Formula  Symmetry  System  Functional  Remark  Result  experimental value
cubic PdCd3  Pm-3m  uniaxially strained by +1.5% along [001]  PW91  -  mean atomic volume 19 Å^3/atom  -
tetragonal Na4H3F  P4/mmm  applied [110]–[001] shear of +2.25%  BLYP+D3(BJ)  -  minimum optical phonon frequency ω_min at the Γ point (imaginary modes negative) 112.5 cm^-1  -
Tl5RbCl5Br  Pmmm  -0.8% biaxial strain in the (001) plane  DFT-PBE  doubtful  conduction-band effective mass 0.38 m₀  -
Eu3MnCoC6  P63/m  -  PBE+U  -  E_form 0.1 eV atom⁻¹  -
monoclinic ZrTiSiGe  Pm  biaxial ε_∥ = +1.5%, (001) plane  DFT-PBEsol  -  DOS within ~0.2 eV of E_F 0.278 states/eV per atom; elastic strain energy 5.238 meV atom⁻¹; ⟨σ_∥⟩ (tension positive) 3.707 GPa  -
trigonal La2O2Se  P-3m1  uniaxially strained by +1% along [0001]  DFT-PBEsol  -  directionally averaged hole effective mass (harmonic mean) 0.918 m₀; elastic strain energy 0.775 meV atom⁻¹; σ (uniaxial, tension positive) 1.264 GPa  -
orthorhombic Si3GeSn2  Imm2  uniaxially strained by +1.6% along [001]  PET-OMAD-S (machine-learned potential)  -  mean atomic volume 25 Å^3/atom  -
PdNi3Si4  Amm2  -  MACE-MPA-0 (machine-learned potential)  -  minimum optical phonon frequency ω_min at the Γ point (imaginary modes negative) 112.9 cm^-1  -
Ba2SrIrO6  Fm-3m  -2% uniaxial strain along [001]  DFT-r2SCAN  not the ground state  total magnetic moment per atom 0.3 μB per atom  -
C  -  free-standing 2D crystal, uniaxially strained in-plane by +1%, normal to a shortest lattice vector  DFT (LDA)  doubtful: the k-mesh, or the interpolation on it, may be too coarse  elastic strain energy 2.024 meV atom⁻¹; uniaxial stress as force per unit width (positive for tension) 2.991 N/m  -
WMoSe4  -  free-standing 2D crystal, uniaxial strain of +2.25% in the sheet plane, transverse to the shortest primitive vector, no Poisson relaxation  DFT-PBE  without LO-TO splitting  ω_max(Γ) 329 cm^-1  -
rhombohedral Ge3Si7  R3m  -  DFT-PBE  -  mean atomic volume 21 Å^3/atom  -
orthorhombic SnGeO2  Imma  -  r2SCAN+rVV10  -  mean atomic volume 15 Å^3/atom  -
ZB GaAs  -  uniaxially strained by +3% along [110]  RPBE  -  minimum optical phonon frequency ω_min at the Γ point (imaginary modes negative) 234.9 cm^-1  -
tetragonal LaFePtSi2  I-4m2  -  RPBE  -  DOS within ~0.2 eV of E_F 0.605 states/eV per atom  -
2H-PbI2  -  biaxial ε_∥ = -3%, (0001) plane  rev-vdW-DF2  without LO-TO splitting  ω_max(Γ) 118 cm^-1  PbI2 (P-3m1): highest zone-centre phonon 93.97 cm⁻¹ (film, Raman spectroscopy)